Calculations on SrCu2Sn2 (C2/m) with phonons alone in r2SCAN, at 300 K yield a r2SCAN electron mean free path at 300 K of 8.9 nm.
Measurements on SnS (Pnma) find a formation enthalpy of -100 kJ/mol (298 K). Calculations on SnS (Pmn21) with HSE06+D3 yield a heat of formation of -0.46 eV/atom.
Experimentally, V3Pt (Pm-3n) has a volume of 13.95 Å³/atom (diffraction). Calculations on V3Pt (P4/mmm) (non-spin-polarized) with r2SCAN yield a V/N of 13.7 A^3/atom.
Calculations on ZrGeSi (Cmcm) with phonons alone in r2SCAN, at 300 K yield a r2SCAN electron mean free path at 300 K of 15.2 nm.
With r2SCAN, we obtain for Th3IrGa5 (P-62m) a magnetic moment per atom of 0.00 μ_B/atom.
Calculations on LaAgCdP2 (P3m1) (gap: HSE06, wavelength: 589, thickness: 500) with an independent-particle absorption spectrum (r2SCAN+rVV10, shifted to HSE06's gap) yield a theoretical absorption onset relative to the band gap of 0.50 eV, a spread in the absorption edge across light polarizations of 0.18 eV, an absorption coefficient at 589 nm of 17.74 per μm, a theoretical maximum solar cell efficiency for a film 500 nm thick of 19.2 %, a real refractive index (589 nm) of 5.19 and a Δn at 589 nm of 0.359.
With r2SCAN, we obtain for ThZrCo2Ge4 (Immm) a magnetic moment per atom of 0.00 μ_B/atom.
Calculations on MgZr2I4Cl2 (P-3m1) (temperature: 300) with Boltzmann equation in PET-MAD, on a structure that the potential relaxed and DFT didn't yield a mean phonon thermal conductivity κph at 300 K from the Peierls-Boltzmann equation with a learned interatomic potential of 6.81 W/mK, a κL along the highest-κL direction (BTE, MLIP, 300 K) of 10.07 W/mK, a LTC in the most thermally resistive direction at 300 K from the phonon Boltzmann equation with MLIP force constants of 0.30 W/mK, a max-to-min anisotropy ratio of the phonon thermal conductivity at 300 K from BTE calculations with a machine-learned force field of 33.24, an average lattice thermal conductivity without isotope scattering at 300 K from the Boltzmann transport equation with a machine-learned interatomic potential of 6.87 W/mK and a MLIP-BTE average phonon linewidth normalized by frequency at 300 K of 2.1 %.